{"compound": "CoPt3", "space_group": "Pm-3m", "system": "-1% biaxial strain in the (110) plane", "method": "r2SCAN", "remark": "doubtful: the cells may be in different spin or electronic states, so their differences needn't come from the stated change", "volume [Å³ per atom]": 14, "measured": "unstrained CoPt3 (Pm-3m): volume = 14.06 Å³/atom (diffraction)"}
{"compound": "Y₃Co₃Ge (yttrium cobalt germanide)", "space_group": "Cmcm, orthorhombic", "method": "HSE06", "remark": "doubtful: it relaxed to a cell whose proportions differ from the given one's by over 8%", "volume [Å³ per atom]": 18}
{"compound": "Li2InGaTe4", "space_group": "I-42m", "method": "r2SCAN", "volume [Å³ per atom]": 31}
{"compound": "ordered MgSi₀.₂₅Ge₀.₇₅P₀.₅As₁.₅", "space_group": "P1, triclinic", "method": "PBEsol", "volume [Å³ per atom]": 24}
{"compound": "NiCr₂SnO₆ (nickel chromium tin oxide)", "space_group": "R3, rhombohedral", "system": "biaxial ε∥ = +1.5%, (112̄0) plane", "method": "rigid-ion Morse (force field)", "volume [Å³ per atom]": 11}
{"compound": "ordered YGa₀.₅In₀.₅N₂", "space_group": "Cmmm, orthorhombic", "method": "PET-OMAD-S (machine-learned potential)", "volume [Å³ per atom]": 13}
{"compound": "Y-Pd-Ni-Zn compound Y₄PdNi₂Zn", "space_group": "R3̄m, rhombohedral", "method": "r2SCAN", "volume [Å³ per atom]": 21}
{"compound": "Ru-Cu-Al compound Ru₂CuAl₆", "space_group": "C2/m, monoclinic", "system": "C2/m ordering", "method": "PBEsol", "volume [Å³ per atom]": 16}
{"compound": "ordered Hg₀.₅Zn₀.₅S₀.₅Se₀.₅", "space_group": "P6₃mc, hexagonal", "method": "r2SCAN", "volume [Å³ per atom]": 24}
{"compound": "ordered In₀.₅Al₀.₅Se₀.₇₅Te₀.₂₅", "space_group": "Pm, monoclinic", "method": "SevenNet-l3i5+D3(BJ) (machine-learned potential)", "volume [Å³ per atom]": 28}
{"compound": "KMg4PAs2", "space_group": "P4/mmm", "method": "PBEsol", "volume [Å³ per atom]": 24}
{"compound": "PbF4", "space_group": "C2/c", "method": "HSE06+D3", "remark": "doubtful: two programs disagree under rev-vdW-DF2", "volume [Å³ per atom]": 12, "measured": "PbF4 (I4/mmm): volume = 14.48 Å³/atom (diffraction)"}
{"compound": "ordered Ta₀.₅Nb₀.₅O₂", "space_group": "Pmn2₁, orthorhombic", "system": "external pressure of 10 GPa", "method": "PBEsol", "volume [Å³ per atom]": 11}
{"compound": "Li₂TaO₃ (lithium tantalum oxide)", "space_group": "C2/m, monoclinic", "system": "Immm ordering", "method": "SevenNet-l3i5 (machine-learned potential)", "volume [Å³ per atom]": 9}
{"compound": "Y4ZrN5", "space_group": "I4/m", "method": "r2SCAN", "volume [Å³ per atom]": 14}
{"compound": "Al2TeO6", "space_group": "P-31m", "method": "r2SCAN", "volume [Å³ per atom]": 9}
{"compound": "Ce₂CuRuSi₂ (cerium copper ruthenium silicide)", "space_group": "P4̄m2, tetragonal", "system": "biaxial ε∥ = +1.5%, (001) plane", "method": "PBEsol", "volume [Å³ per atom]": 19}
{"compound": "Ta-Ir compound TaIr", "space_group": "Pmma, orthorhombic", "method": "r2SCAN", "volume [Å³ per atom]": 16, "measured": "volume = 15.47 Å³/atom (diffraction)"}
{"compound": "SrSn3Ti4O12", "space_group": "Amm2", "system": "at 4 GPa", "method": "PBEsol", "volume [Å³ per atom]": 12}
{"compound": "Mo-Co-Al compound MoCo₄Al₅", "space_group": "P4/mmm, tetragonal", "system": "biaxial ε∥ = +1.2%, (001) plane", "method": "r2SCAN", "volume [Å³ per atom]": 12}
{"compound": "Sm₂CrMoO₈ (samarium chromium molybdenum oxide)", "space_group": "I4̄m2, tetragonal", "system": "+1.5% uniaxial deformation along [001]", "method": "PBEsol", "volume [Å³ per atom]": 15}
{"compound": "Hf₃Co₂Ni₂Si₅ (hafnium cobalt nickel silicide)", "space_group": "Pmm2, orthorhombic", "system": "external pressure of 4 GPa", "method": "SevenNet-l3i5 (machine-learned potential)", "volume [Å³ per atom]": 15}
{"compound": "Ba-Pb compound BaPb₃", "space_group": "R3̄m, rhombohedral", "system": "biaxial ε∥ = +1.6%, (0001) plane", "method": "r2SCAN", "volume [Å³ per atom]": 35}
{"compound": "Co-Sn compound Co₇Sn₃", "space_group": "C2/m, monoclinic", "method": "MACE-MPA-0 (machine-learned potential)", "volume [Å³ per atom]": 13}